At the PET-MAD-S 1.6 (machine-learned potential) level, MoPt2 in Immm shows a mean atomic volume of 15.1 Å3/atom. Experiment gives MoPt2 (Immm) a volume of 15.06 Å³/atom (diffraction).
According to r2SCAN, SnPbSb2O4ICl in Amm2 (superlattice period 1 + 1) has a mean atomic volume of 21.0 Å3/atom.
At the HSE06 level, Ba2Sr2AgAuO4F2 in Cm (superlattice period 2 + 2) shows a mean atomic volume of 21.1 Å3/atom.
According to PET-MAD-S 1.6 (machine-learned potential), Ti3Nb3Si2 in P2_1/m (superlattice period 2 + 2) has a mean atomic volume of 16.2 Å3/atom.
At the r2SCAN level, Ag4PtAu in P-3m1 (superlattice period 4 + 4) shows a mean atomic volume of 16.8 Å3/atom.
According to HSE06, AlGaTe3 in Imm2 (1 + 1 superlattice) has a mean atomic volume of 36.0 Å3/atom.
According to r2SCAN, Ti2MgZnGa2 in P-3m1 (superlattice period 2 + 2) has a mean atomic volume of 16.0 Å3/atom.
At the PBEsol level, HfPb2 in Cmcm shows a mean atomic volume of 24.4 Å3/atom.